DFT results

Al2 Ga2 In1 Sb5 (P1) was studied in HSE, where its theoretical Eg equals 1.13 eV. Bi1 Co2 O6 (P3̄1m) was studied in optB86b-vdW+SOC, where its magnetic moment equals 0.16 μ_B/atom. Li2 O8 Ti3 Zn1 (P2₁3) (+1.6% (001) biaxial strain, out-of-plane dimension fixed) was studied in r²SCAN, where its static dielectric constant κ equals 35.6. As measured, unstrained Li2 O8 Ti3 Zn1 (alloy, P4332) has a static permittivity of 25.6 (microwave dielectric measurement). Within SevenNet-l3i5 (machine-learned potential), ordered Fe₃Sn₀.₅Si₀.₅ (R3̄m) is found to have a G_VRH of 43.36 GPa, a Hill Young's modulus EH of 119.2 GPa, a C11 of 259.7 GPa, a C12 of 129.4 GPa, a C13 of 96.88 GPa and a C33 of 259.6 GPa. Within DFT-LDA, Ag1 Al2 Cu1 S3 Te1 (Pm) (remark: doubtful: the gap is so narrow that the bands may be inverted) is found to have an electron band mass of 0.18 m_e. Within HSE, Ni7Cu2 (P-31m) (at 12 GPa) (remark: doubtful: the cell isn't fully relaxed) is found to have an electronic density of states near the Fermi level (within about 0.2 eV) of 0.316 states/eV per atom, a spin polarization near EF of -27.96 % and a maximum local spin moment of 0.961 μ_B. lanthanum lutetium oxide (Imma) was studied in WC, where its orientationally averaged effective hole mass (harmonic average) equals 0.913 m_e. Within HSE, ScCuTe2 (R-3m) is found to have a theoretical direct band gap of 1.620 eV, a G_VRH of 14.39 GPa, a Hill Young's modulus EH of 39.86 GPa, a C11 of 98.69 GPa, a C12 of 38.27 GPa and a C13 of 38.69 GPa.